First-principles data

1. C₈H₁₂O₂ [P2₁/c, no. 14]: r²SCAN+rVV10 volume 7.3 Å³ per atom [expt.: volume = 8.02 Å³/atom (223 K, diffraction)]
2. Mn₂Pd₈Te (manganese palladium telluride) [C2/m, no. 12]: r2SCAN net moment 0.00 μB per atom
3. La₆PtN₄ (lanthanum platinum nitride) [Cmcm, no. 63]: r2SCAN volume 21.2 Å³ per atom
4. Ba₂TaWO₆ (barium tantalum tungsten oxide) [Fm3̄m, no. 225]: r²SCAN+U nearest neighbours (Ta–O) 1.99 Å, nearest neighbours (W–O) 2.12 Å, nearest neighbours (Ba–O) 2.91 Å
5. CsHgScBr₆ (cesium mercury scandium bromide) [P312, no. 149]: r²SCAN+rVV10 electron mass (in the ab plane) 0.79 m_e, electron mass (along c) 3.6 m_e
6. C₅H₇ClNO₄PZn [P2₁/c, no. 14]: r²SCAN+rVV10 energy of formation -0.81 eV per atom
7. Ruddlesden–Popper SrLa₂Fe₂O₇ [I4/mmm, no. 139]: r²SCAN+U volume 13.1 Å³ per atom
8. CaY₂O₄ (calcium yttrium oxide) [Cmcm, no. 63]: r2SCAN elastic constant (C11) 288 GPa, elastic constant (C12) 61.6 GPa, elastic constant (C13) 52.0 GPa, elastic constant (C22) 252 GPa, elastic constant (C23) 101 GPa, elastic constant (C33) 206 GPa
9. Hf2CoPdCu2Al2 [P-4m2]: r2SCAN largest spin moment within a sphere 1.46 μB
10. Na2SeO4 [Fddd]: r²SCAN shifted to the HSE06 gap onset of direct absorption at 1 per μm 6.23 eV, calculated onset above band gap 0.58 eV, onset of direct absorption at 10 per μm 6.86 eV, direct absorption at 589 nm 0.00 per μm, efficiency of an ideal solar cell 0.5 μm thick by direct absorption 0.0 %
11. Ni₃Al₅ intermetallic [C2/c, no. 15]: r2SCAN electrons per atom (filled shells, Ni 3d) 8.9, band centre from the Fermi level (filled shells, Ni 3d) -2.52 eV, electrons per atom (filled shells, Al 3p) 2.3, band centre from the Fermi level (filled shells, Al 3p) -4.57 eV
12. Sc₇Rh₃ intermetallic [P6₃mc, no. 186]: r2SCAN magnetisation 0.017 T, spin polarisation at Fermi level 0.0 %
13. Sc₄W₂Ga₃C₃ (scandium tungsten gallium carbide) [C2/c, no. 15]: r2SCAN volume 15.2 Å³ per atom
14. La4Sb2AsSe [P2/m]: r²SCAN+rVV10 states at Fermi level with spin-orbit coupling 0.29 per eV per atom
15. La₄RuCu₃ intermetallic [P4/mmm, no. 123]: r2SCAN resistivity times mean free path along worst axis 21.1 ×10⁻¹⁶ Ω m²
16. MnPF [P1̄, no. 2]: r2SCAN bulk modulus 59 GPa